DFT results

Q: What does r²SCAN give for the (100) surface of RhPdGe2 [P21/c]?
A: The DFT-r2SCAN adsorption energy of atomic hydrogen is -0.22 eV, the energy of adsorption of CO (r²SCAN meta-GGA) is -0.56 eV and the E<sub>ads</sub>(H) − E<sub>ads</sub>(CO) (r²SCAN) is 0.33 eV.

Q: What does HSE give for polonium dioxide [Fm-3m, no. 225]?
A: The calculated VBM–CBM gap is 2.6 eV.

Task: estimate the r2SCAN+rVV10 result for KBeAs [P4/nmm, no. 129].
Answer: crystal density 3.27 g/cc and E<sub>coh</sub> 3.10 eV per atom

Task: estimate the r²SCAN result for SrZn<sub>2</sub>O<sub>3</sub> [Immm, no. 71].
Answer: magnetic moment 0.0 μB/atom

Task: estimate the r2SCAN+rVV10 result for CaHg<sub>2</sub>F<sub>6</sub> [I4/mmm, no. 139].
Answer: magnetic moment 0.0 μB/atom

Task: estimate the GGA-PBEsol result for the Ti/GaAs(110) interface with an interlayer of 2 atomic layers of MgS.
Answer: W<sub>sep</sub> 1.29 J m-2

Task: estimate the r²SCAN result for AcOSe [Cmce, no. 64].
Answer: magnetic moment 0.0 μB/atom

Task: estimate the r²SCAN result for PbCN2 [Pnma].
Answer: atomic volume 16 Å³ per atom
Experiment gives PbCN2 (Pna21) a volume of 15.75 Å³/atom (diffraction).

Q: What does HSE give for Mg<sub>2</sub>ZnO<sub>3</sub> [P-3m1, no. 164]?
A: The B (HSE06) is 174 GPa, the modulus of rigidity from HSE06 is 105 GPa and the HSE06 Young's modulus is 262 GPa.

Q: What does r²SCAN give for cesium pentafluorotellurate(IV) [Pnma, no. 62]?
A: The formation energy from the elements is -2.6 eV per atom.

Task: estimate the HSE result for CsBa<sub>2</sub>Br<sub>3</sub>Cl<sub>2</sub> [P2<sub>1</sub>/c, no. 14].
Answer: calculated VBM–CBM gap 5.9 eV

Q: What does r²SCAN give for NaAlC [P4/nmm, no. 129]?
A: The formation energy from the elements is 0.1 eV per atom.

Task: estimate the HSE06 with charged-cell correction result for WS<sub>2</sub> doped to 10^18.7 cm⁻³ with tantalum and grown at 700 °C with the anion chemical potential a fraction 0.1 of the way from the anion-poor to the anion-rich limit.
Answer: acceptor level E<sub>A</sub> 0.189 eV

Task: estimate the DFT code (PBEsol) result for InP: InP with 1 P, 1 Si, 1 Zn and 1 H added, and 2 In removed, structure 7427f5.
Answer: energy referenced to the starting point -0.45 eV

Q: What does r2SCAN+rVV10 give for Rb<sub>2</sub>AgCl<sub>3</sub> [Pnma, no. 62]?
A: The magnetic moment is 0.0 μB/atom.

Q: What does r²SCAN give for calcium hexafluoroplatinate [R-3, no. 148]?
A: The atomic volume is 15 Å³ per atom.
Experiment gives it a volume of 14.64 Å³/atom (diffraction).

Q: What does r²SCAN give for the (0001) surface of La2Ir3Ga [R-3m]?
A: The E<sub>surf</sub> is 1.3 J m-2.

Task: estimate the GGA-PBE result for LiPt [P-6m2, no. 187].
Answer: calculated VBM–CBM gap 0.0 eV

Task: estimate the VASP (PBE) result for 1.04 µm of AlAs, doped to 5e15 cm⁻³.
Answer: breakdown voltage (BV) 43.0 V, electron impact ionization threshold 2.98 eV and v<sub>drift</sub> of electrons at breakdown 0.715 10⁷ cm/s

Task: estimate the r2SCAN+rVV10 result for the (100) surface of LuRhPo [F-43m].
Answer: E<sub>surf</sub> 1.3 J m-2

Task: estimate the r2SCAN+rVV10 result for the (221) surface of CaRh [Pm-3m].
Answer: work function Φ 2.8 eV

Task: estimate the VASP (PBEsol) result for GaAs incorporating 35% GaP and 10^18.3 beryllium atoms per cm³, grown at 720 °C with anion share 0.75 under a hydrogen pressure of 10^−1 bar and subsequently heat-treated at 550 °C.
Answer: log10 of the free hole concentration p in cm⁻³ 18.25, acceptor level E<sub>A</sub> 0.0268 eV, decimal logarithm of the compensation charge density in cm⁻³ 14.17 and supersaturation Δμ -0.752 eV

Task: estimate the r2SCAN+U result for silver chromate [Pnma, no. 62].
Answer: crystal density 5.74 g/cc and E<sub>compound</sub> − E<sub>competing</sub> phases -52 meV/atom
Experimentally, it has a density of 5.625 g/cm³ (298 K).

Q: What does r²SCAN give for ThUPt<sub>4</sub> [P4/nmm, no. 129]?
A: The maximum magnetic moment on an individual atom is 1.84 μB, the μ_0M_s is 0.00 T, the absolute value of the spin polarization at E<sub>F</sub> is 0.0 % and the min(E<sub>non</sub>-FM) − E<sub>FM</sub> is -223 meV per magnetic atom.